DFT results

| Crystal | Symmetry | System | Functional | Volume [Å³ per atom] | expt. |
|---|---|---|---|---|---|
| InPb3Bi | P21/m | - | r2SCAN+rVV10 | 30.1 | - |
| LiGe3Te4 | Amm2 | - | r2SCAN+rVV10 | 25.7 | - |
| SnCu2Tl2Te4 | Fmm2 | - | r2SCAN+rVV10 | 28.2 | - |
| ordered Cd0.8Zn0.2S | Cmc21 | - | DFT (r2SCAN) | 24.1 | - |
| CuCd2GaTe4 | I-4 | - | hybrid DFT (HSE06) | 31.2 | - |
| inverse Heusler Fe2CoSi | F-43m | - | DFT (r2SCAN) | 10.8 | - |
| ordered Mg0.5Zn0.5Se | I-42d | - | DFT (r2SCAN) | 24.5 | - |
| AgMg2AlTe4 | I-42m | - | HSEsol | 31.4 | - |
| Cu2MgSn3S8 | R-3m | no spin | DFT (r2SCAN) | 20.3 | - |
| O3-ScNaO2 | - | - | hybrid DFT (HSE06) | 11.7 | volume 11.77 Å³/atom (diffraction) |
| ZrCu2Rb2S4 | P42/mcm | - | r2SCAN+rVV10 | 23.8 | - |
| In2CdGeN4 | I-42m | - | r2SCAN+rVV10 | 14.2 | - |